Calculated properties

PET-OMAD-S (machine-learned potential) gives RbC8 (Fddd) (uniaxial strain ∥ [010]: -0.75%) a mean atomic volume of 13 A^3/atom.

MACE-MPA-0 (machine-learned potential) gives LiTi2O4 spinel ((001)-plane biaxial strain: -1.5%) a mean atomic volume of 11 A^3/atom. In the lab, unstrained LiTi2O4 (Fd-3m) shows a volume of 10.55 Å³/atom (diffraction).

r2SCAN+D3(BJ) gives ZnSnO3 (R3m) a mean atomic volume of 12 A^3/atom.

PET-MAD-S 1.6 (machine-learned potential) gives Cu2PbGeS4 (I-4) ((001)-plane biaxial strain: +1.2%) a mean atomic volume of 22 A^3/atom.

PBE predicts that HfZr2SiO8 (I-4) (at 5 GPa) has a mean atomic volume of 11 A^3/atom.

PBEsol gives Cr2VTe4 (C2/m) ((001)-plane biaxial strain: -1%) a mean atomic volume of 22 A^3/atom.

PET-OMAD-S (machine-learned potential) predicts that YScAl2N4 (Pmm2) ((100)-plane biaxial strain: -0.75%) has a mean atomic volume of 11 A^3/atom.

PET-OMAD-S (machine-learned potential) gives AlTaO4 (C2/m) ((001)-plane biaxial strain: -3.6%) a mean atomic volume of 11 A^3/atom. In the lab, unstrained AlTaO4 (C2/m) shows a volume of 11.73 Å³/atom (diffraction).